Computed values

## In₈CuAg₃ (C222, No. 21)
RPBE results
calculated band gap: 0.00 eV

## CoSi (P63/mmc), started as NiAs type
GGA-PBE results
density of states within about 0.2 eV of the Fermi level: 0.523 states/eV per atom
mean Fermi velocity: 5.195 10⁵ m/s
energy relative to the P213 structure: 238.1 meV/atom

## NbTa₅N₆ (R3, No. 146), at 6 GPa
r2SCAN+rVV10 results
density of states within about 0.4 eV of the Fermi level: 0.212 states/eV per atom

## SnCdS₂ (P4mm, No. 99)
LDA results
mean Fermi velocity: 3.933 10⁵ m/s

## stannite-type copper cadmium tin sulfide, +2.4% biaxial strain in the (001) plane, other dimensions held
PBE+D3 results
energy relative to the unstrained cell: 11.87 meV/atom
mean in-plane stress, positive in tension: 3.413 GPa

## 1T-platinum ditelluride, -1.5% biaxial strain in the (10-10) plane, other dimensions held
PBE+SOC results
density of states within about 0.2 eV of the Fermi level: 0.436 states/eV per atom
mean Fermi velocity: 5.245 10⁵ m/s

## ordered Hf₀.₈Zr₀.₂N (I4/mmm, No. 139), -2% biaxial strain in the (001) plane
LDA results
density of states within about 0.2 eV of the Fermi level: 0.285 states/eV per atom
mean in-plane stress, positive in tension: -17.14 GPa

## WTiNb₂O₈ (Cm, No. 8), -0.75% uniaxial strain along [001]
r²SCAN results
lattice constant a: 12.51 Å
lattice constant b: 3.992 Å
lattice constant c: 6.328 Å
density: 5.989 g/cm³
mean distance to the nearest neighbour: 1.914 Å
shortest distance from Ti to its first shell of neighbours: 1.823 Å

## zinc silicon nitride (R3m, No. 160), at 9 GPa
PBE+D3(BJ) results
change in volume: -4.396 %

## Zn₉Co₂K (P6/mmm, No. 191)
MACE-MPA-0 (machine-learned potential) results
formation energy: 0.05 eV/atom

## delafossite CuTaN2 (R-3m), +1.6% biaxial strain in the (10-10) plane
RPBE+U results
hole mass (harmonic mean over directions): 0.331 m_e

## BiAgZn₂O₄ (Pmc2₁, No. 26)
MACE-MPA-0 (machine-learned potential) results
bulk modulus: 70 GPa

## Ti₂WHfO₈ (Cmmm, No. 65), -3% uniaxial strain along [100]
r²SCAN results
magnetic moment: 0.17 μB/atom

## PTO (Amm2, No. 38)
WC results
remark: doubtful: it includes the strain energy of another functional's geometry
energy relative to the R3m structure: -0.97 meV/atom

## ordered W₀.₅Mo₀.₅ (Cmmm, No. 65), +1.5% biaxial strain in the (010) plane
PW91 results
volume: 16.2 Å³/atom

## CoFe₄ (Fmmm, No. 69), -2% uniaxial strain along [010]
GGA-PBE results
volume: 11.4 Å³/atom

## GaInB₂N₄ (I4̄, No. 82), at 10 GPa
GGA-PBE results
calculated band gap: 2.81 eV

## BAlP₂ (P4̄m2, No. 115)
GGA-PBE results
calculated smallest direct gap: 0.772 eV

## Co2Cu2Al (Imm2), -0.5% uniaxial strain along [100]
GGA-PBEsol results
lattice constant a: 2.624 Å
lattice constant b: 3.322 Å
lattice constant c: 12.98 Å
density: 7.978 g/cm³
mean distance to the nearest neighbour: 2.459 Å
shortest distance from Co to its first shell of neighbours: 2.420 Å

## SnGeSeTe (Pmn2₁, No. 31), +3% biaxial strain in the (010) plane, other dimensions held
rev-vdW-DF2 results
hole mass (harmonic mean over directions): 0.294 m_e
energy relative to the unstrained cell: 11.94 meV/atom
mean in-plane stress, positive in tension: 2.179 GPa

## silica (Ima2, No. 46)
GGA-PBEsol results
calculated smallest direct gap: 5.925 eV
measured: SiO2 (P42/mnm): optical gap 8.75 eV (single crystal, 290 K, optical absorption threshold)

## As₄OSe₄Te (Cm, No. 8), on the lattice of Sb4OSe4Te
r2SCAN+rVV10 results
remark: doubtful: so small a gap may close between the k-points
calculated band gap: 0.08 eV

## PdFe₅ (P3̄m1, No. 164)
GGA-PBE results
remark: not the ground state
density of states within about 0.4 eV of the Fermi level: 1.158 states/eV per atom
spin polarisation near the Fermi level: -64.04 %
largest spin moment on one atom: 2.804 μB

## Cr₃FeO₇ (R3̄, No. 148)
PBE+U results
lattice constant a: 7.833 Å
lattice constant c: 14.47 Å

## WMoGeSi3 (Amm2)
MS2 results
remark: doubtful: it includes the strain energy of another functional's geometry
formation energy: -0.23 eV/atom

## BiFeSrBaO₆ (F4̄3m, No. 216), at 4 GPa
HSE results
remark: not the ground state
calculated band gap: 0.00 eV

## ordered Mg₀.₇₅Zn₀.₂₅O (P3m1, No. 156)
PBE0 results
calculated band gap: 4.66 eV

## TaZr (Cmmm, No. 65)
r2SCAN+SOC results
remark: without LO-TO splitting
highest zone-center phonon: 126 cm-1

## Ga₄N₃Cl₃, freestanding sheet
GLLB-SC results
calculated smallest direct gap: 4.615 eV

## ordered Cd₀.₆Zn₀.₄Se (R3m, No. 160), +1.5% biaxial strain in the (11-20) plane, other dimensions held
WC results
calculated smallest direct gap: 0.501 eV
measured: Cd0.6Zn0.4Se (alloy, hexagonal wurtzite, P63mc): band gap 2.2 eV (film, 300 K, optical transmission)

## PbSi9 (I-4), +1.8% shear strain between [110] and [001]
HSE06@PBE results
calculated band gap: 0.92 eV

## rock-salt AgF (Fm-3m)
GGA-PBEsol results
mean Fermi velocity: 2.041 10⁵ m/s